Calculations on TaNbRh6 in P4/mmm (-4.5% biaxial strain in the (001) plane) with r²SCAN yield a density of states N(E) averaged over approximately E$_F$ ± 0.2 eV of 0.545 states/eV per atom, an elastic strain energy of 100.1 meV/atom and a mean in-plane stress (negative in compression) of -26.14 GPa.
With HSE, we obtain for C$_{13}$H$_{11}$Br$_2$N$_2$Sb in No. 8 a computed smallest direct gap of 3.005 eV.
With r²SCAN, we obtain for MgCd3S2TeSe in Pm a ΔE$_f$ of -0.9 eV per atom.
With HSE, we obtain for Cu$_6$AgRh in No. 25 a ΔE$_f$ of 0.1 eV per atom.
Calculations on trigonal BaSi$_2$ in No. 164 with PBEsol+D3(BJ) yield an atomic volume of 24 Å³ per atom. Measurements on it find a volume of 25.20 Å³/atom (diffraction).
Calculations on PbGeP$_2$ in No. 122 (using the CdGeP$_2$ cell parameters) with r²SCAN yield a density of states N(E) averaged over approximately E$_F$ ± 0.2 eV of 0.263 states/eV per atom.
With r²SCAN, we obtain for In$_4$Y$_2$O$_9$ in No. 8 a minimum first-shell distance around Y of 2.170 angstrom and a longest Y bond length in the first coordination shell of 2.527 angstrom.
With r²SCAN, we obtain for Y$_2$S$_3$ in No. 70 (+2% (001) biaxial strain) a CBM effective mass of 0.51 m0.
With DFT-LDA, we obtain for YZnPSe in R-3m (remark: doubtful: it includes the strain energy of another functional's geometry) a ΔE$_f$ of -1.1 eV per atom.
Calculations on FeBi$_2$TiO$_6$ in No. 148 with PET-OMat-S (machine-learned potential) yield a bulk modulus of 100 GPa.
Calculations on NiHfGe$_2$ in No. 31 (+3% biaxial strain in (100), no Poisson relaxation) with PET-OMAD-S (machine-learned potential) yield an elastic strain energy of 20.79 meV/atom and a mean in-plane stress (negative in compression) of 6.500 GPa.
With HSE, we obtain for TlKI$_2$ in No. 166 (at 2 GPa) a CBM effective mass of 0.38 m0.
Calculations on AlPdNi$_2$ in No. 123 (using the PdPt$_2$Al cell parameters) with GGA-PBEsol yield a density of states N(E) averaged over approximately E$_F$ ± 0.2 eV of 1.004 states/eV per atom, a Fermi-surface average of v$_F$ of 2.325 10⁵ m/s, a spin polarization near the Fermi level of -55.46 % and a largest local spin magnetic moment μ$_{spin}$ of 0.341 Bohr magnetons.
Calculations on Mg$_5$S$_2$SeTe$_2$ in No. 8 with PET-OMAD-S (machine-learned potential) yield a polycrystalline shear modulus in the Voigt-Reuss-Hill approximation of 13.79 GPa, an E$_{Hill}$ of 37.43 GPa, a ν$_{VRH}$ of 0.357, a longitudinal sound velocity v$_l$ (polycrystalline) of 4.418 km/s, a transverse elastic wave velocity in the polycrystal of 2.082 km/s and a θ$_D$ from elastic constants of 232.1 K.
With r²SCAN, we obtain for Pb$_5$Zn$_2$S$_5$Se$_2$ in No. 8 an average Zn-site bond length (6 nearest neighbors) of 2.850 angstrom.
With MACE-MPA-0 (machine-learned potential), we obtain for Rb$_2$SiSb$_2$ in No. 72 (+0.5% (010) biaxial strain) an atomic volume of 40 Å³ per atom.